First-principles data

| crystal | symmetry | functional | result | expt. |
|---|---|---|---|---|
| Cs7SbTe2 | #11 | DFT-HSE06 | calculated band-gap energy 1.05 eV | - |
| CsLi17Nb18O36 | #147 | DFT-r2SCAN | total magnetic moment per atom 0.00 μB/atom | - |
| KSc3O5 | #62 | DFT-r2SCAN | bulk modulus 87 GPa | - |
| Al2Ti4N3 | #164 | DFT-r2SCAN | shear modulus μ 106 GPa; Young's modulus 266 GPa | - |
| Te2O5 | P21 | DFT-HSE06 | calculated band-gap energy 3.29 eV | - |
| CaFe4(AsO4)2(SO4)4 | #2 | r2SCAN+rVV10 | V/N 12.7 Å³/atom | - |
| LaScSiS | #63 | DFT-r2SCAN | calculated band-gap energy 0.00 eV | - |
| ZrSi | #225 | DFT-r2SCAN | V/N 19.7 Å³/atom | ZrSi (Cmcm): volume = 17.49 Å³/atom (diffraction) |
| BaSr2Mn2O6(SeO3) | #4 | DFT-r2SCAN | V/N 14.2 Å³/atom | - |
| Sb2O3 | #62 | r2SCAN+rVV10 | EST (hole) 0.36 eV; hole polaron level depth (ε_pol − E_VBM) 1.21 eV | - |
| CaRhSi | #62 | DFT-r2SCAN | heat of formation -0.85 eV per atom | - |
| Ba21OSe6S8F12 | #162 | DFT-HSE06 | calculated band-gap energy 3.10 eV | - |